cubic GeHfO3 (Pm-3m) was studied in LDA (remark: doubtful), where its direction-averaged hole mass mh (harmonic mean) equals 1.636 m_0.
tetragonal Ga5AsSb4 (I-4) (ε_biax = -0.75% in the (110) plane) was studied in r2SCAN, where its E_strain equals 1.213 meV per atom and its average in-plane stress (tensile positive) equals -0.868 GPa.
Within rev-vdW-DF2, trigonal GaAl5N5Sb (P3m1) (ε_biax = +1.5% in the (0001) plane) is found to have a volume per atom of 13.5 Å³/atom.
trigonal MgLaCo2Sb2 (P-3m1) was studied in PBEsol+SOC, where its electronic DOS in a window of about ±0.2 eV centered on the Fermi energy equals 0.663 states/eV per atom.
trigonal Sc2Se (P-3m1) was studied in MACE-MPA-0 (machine-learned potential) (remark: doubtful: it includes the strain energy of another functional's geometry), where its E_f equals -0.99 eV/atom.
Pt2NiCu9 (Cmmm) was studied in EAM (force field), where its lowest optical-branch frequency at the BZ center (negative for an imaginary mode) equals 58.21 1/cm.
trigonal Fe3Co4Ge2 (P-3m1) was studied in r2SCAN, where its net spin moment equals 1.53 μB/atom.
orthorhombic C13H9NSe (P212121) was studied in LDA, where its calculated bandgap equals 2.31 eV.
Within rSCAN, W2CoAl3 (R-3m) is found to have an electronic DOS in a window of about ±0.2 eV centered on the Fermi energy of 0.283 states/eV per atom.
Within PET-OMAD-S (machine-learned potential), V2InN (R3m) (remark: without LO-TO splitting) is found to have a highest-frequency Γ mode without LO–TO splitting of 617 1/cm.
rhombohedral RbLi2SbCl6 (R-3) was studied in SevenNet-l3i5 (machine-learned potential), where its lowest optical-branch frequency at the BZ center (negative for an imaginary mode) equals 45.78 1/cm.
orthorhombic Ge7C (Pmm2) (ε_biax = +3% in the (010) plane) was studied in r2SCAN, where its length of lattice vector a equals 3.930 Å, its lattice parameter b equals 7.594 Å, its length of lattice vector c equals 5.559 Å, its volumetric mass density equals 5.210 g cm⁻³, its mean NN distance equals 2.259 Å and its shortest bond length from Ge to its first coordination sphere equals 2.036 Å.
tetragonal Co4ZnIn3 (P4/mmm) was studied in PET-OMat-S (machine-learned potential), where its E_f equals 0.11 eV/atom.
Within HSE06, monoclinic InAl3N3Sb (Cm) is found to have a bulk modulus K of 51 GPa.
Within r2SCAN, monoclinic TlAg2AuS2 (C2/c) is found to have a volume per atom of 25.9 Å³/atom.
orthorhombic Na2BrI (Imma) was studied in HSE06, where its volumetric mass density equals 3.450 g cm⁻³, its mean NN distance equals 3.082 Å, its length of lattice vector a equals 8.826 Å, its lattice parameter b equals 12.49 Å and its length of lattice vector c equals 8.828 Å.
monoclinic Co3PtGe4 (C2/m) was studied in r2SCAN, where its Debye temperature ΘD from the average sound velocity equals 384.5 K.
Y2Si2S7 (C2/m) was studied in PBEsol, where its electron band mass equals 0.41 m_0.
ZnV2O6 (Amm2) was studied in r2SCAN, where its volume per atom equals 14.9 Å³/atom. In the lab, ZnV2O6 (C2) shows a volume of 11.07 Å³/atom (diffraction).
Within r2SCAN+SOC, tetragonal LaPtGe2Si (I4mm) is found to have a calculated bandgap of 0.00 eV.
tetragonal LaY2Co2B2O3 (I4/mmm) was studied in PBEsol, where its volumetric mass density equals 6.829 g cm⁻³, its mean NN distance equals 2.026 Å, its length of lattice vector a equals 3.507 Å, its length of lattice vector c equals 19.94 Å and its avg. 1NN shell distance (O site) equals 2.322 Å.
Within PBEsol, orthorhombic SrPbZnSb2 (Cmc21) (using the SrSnZnSb2 cell parameters) is found to have a R at 589 nm of 58.39 %, a refractive index at 589 nm of 4.456, a 589 nm extinction coefficient of 3.615, a refractive index at 193 nm of 0.607 and a 193 nm extinction coefficient of 2.088.
Sb2InSn (P4/mmm) (-3% biaxial strain in the (001) plane, other dimensions held) was studied in r2SCAN (remark: doubtful: the k-mesh, or the interpolation on it, may be too coarse), where its electronic DOS in a window of about ±0.2 eV centered on the Fermi energy equals 0.439 states/eV per atom and its average Fermi velocity equals 9.766 10⁵ m/s.
Within r2SCAN, orthorhombic Sc2S2Te (Immm) (ε_biax = +1.5% in the (001) plane) is found to have a direction-averaged hole mass mh (harmonic mean) of 0.304 m_0, an E_strain of 4.475 meV per atom and an average in-plane stress (tensile positive) of 1.945 GPa.